First-principles data

Within r2SCAN meta-GGA, W2IrB2 (Pnnm) is found to have a mean atomic volume of 11.2 Å³/atom. Ba1 Cs2 I4 (No. 9) was studied in r2SCAN+rVV10, where its mean atomic volume equals 46.8 Å³/atom. Mg3 O5 V2 (No. 166) was studied in r2SCAN meta-GGA, where its total magnetic moment per atom equals 0.00 μB per atom. Hf2 Nb1 O8 Y1 (No. 8) was studied in r2SCAN meta-GGA, where its enthalpy of formation equals -3.59 eV per atom. Li2CuPb (F-43m) was studied in r2SCAN meta-GGA, where its ρ equals 7.24 g cm⁻³, its E_compound − E_competing phases equals 44 meV atom⁻¹, its crystal binding energy relative to isolated atoms equals 2.70 eV per atom and its electronic DOS g(EF) equals 0.25 per eV per atom. In the lab, NaSbS2 (P-1) shows a volume of 23.95 Å³/atom (diffraction). monoclinic NaSbS₂ was studied in r2SCAN meta-GGA, where its mean atomic volume equals 24.3 Å³/atom. Fe1 Mn2 O6 (No. 3) was studied in r2SCAN+U, where its enthalpy of formation equals -1.61 eV per atom. YCu3Cr4O12 (Im-3) was studied in a test of r2SCAN+U's magnetic order (no splitting calculated), where its average altermagnetic splitting ⟨ΔE⟩ from HSE06 equals 0.000 eV. Experimentally, BP (F-43m) has a formation enthalpy of -115 kJ/mol, or -0.598 eV per atom (give or take 0.024, from β-rhombohedral boron and white phosphorus, at 298 K, by fluorine combustion calorimetry) and a cohesive energy of 5.04 eV per atom (heats of formation). cubic BP was studied in the RPA on formation and cohesion (on PBE's orbitals), where its ΔEf^RPA equals -0.51 eV per atom and its cohesive energy E_coh from ACFDT-RPA equals 4.96 eV per atom. Experimentally, Al2 Mg1 S4 (Pnma) has an optical gap of 4.33 eV (at 13 K, by optical absorption, on a single crystal). Within evGW0, Al2 Mg1 S4 (No. 7) is found to have a calculated energy band gap of 5.74 eV. Experimentally, Sb2O3 (Fd-3m) has a volume of 17.17 Å³/atom (diffraction). Sb2O3 (Cmc21) was studied in r2SCAN+D4, where its mean atomic volume equals 17.5 Å³/atom. Ca1 Ni1 Sb1 (No. 216) was studied in r2SCAN meta-GGA, where its total magnetic moment per atom equals 0.00 μB per atom. Within r2SCAN meta-GGA, Ga1 H4 Li1 (No. 63) is found to have a total magnetic moment per atom of 0.00 μB per atom. Within r2SCAN meta-GGA, Mg2ScO2(BO3) (Pm) is found to have a mean atomic volume of 10.1 Å³/atom. Within r2SCAN with spin-orbit coupling, ordered K₀.₅Na₀.₅LuO₂ (No. 166) is found to have a r2SCAN spin splitting at the valence band maximum of 0.000 meV, an αR (VBM, r2SCAN) of 0.00 eV Å, a spin splitting at the bottom of the conduction band with the r2SCAN meta-GGA of 0.000 meV, a CBM Rashba splitting parameter calculated with r²SCAN of 0.00 eV Å and a r2SCAN VBM valley splitting of 0.000 meV. Li1 P4 Ru4 Zn1 (No. 65) was studied in r2SCAN meta-GGA, where its mean atomic volume equals 14.5 Å³/atom. NaLiY2Te4 (Imma) was studied in r2SCAN meta-GGA, where its total magnetic moment per atom equals 0.00 μB per atom. Within r2SCAN meta-GGA, Au1 Cu2 F8 K1 (No. 12) is found to have a calculated smallest direct band-gap energy Eg,dir of 1.10 eV. Bi2 O1 Sr4 (No. 139) was studied in HSE06 hybrid DFT, where its calculated smallest direct band-gap energy Eg,dir equals 1.60 eV. rock-salt CsBr was studied in r2SCAN+rVV10, where its mean atomic volume equals 47.1 Å³/atom. Within r2SCAN meta-GGA, C1 Cr2 O5 (No. 15) is found to have a calculated smallest direct band-gap energy Eg,dir of 2.20 eV. Within HSE06 hybrid DFT, Ag1 F6 Pd2 Rb1 (No. 155) is found to have a mean atomic volume of 15.4 Å³/atom. C1 Ir2 Th2 (No. 164) was studied in r2SCAN meta-GGA, where its mean atomic volume equals 21.0 Å³/atom. Ge6 La2 Ni1 Pt1 (No. 99) was studied in r2SCAN meta-GGA, where its ρ equals 8.21 g cm⁻³, its E_compound − E_competing phases equals 16 meV atom⁻¹, its crystal binding energy relative to isolated atoms equals 4.86 eV per atom and its electronic DOS g(EF) equals 0.24 per eV per atom.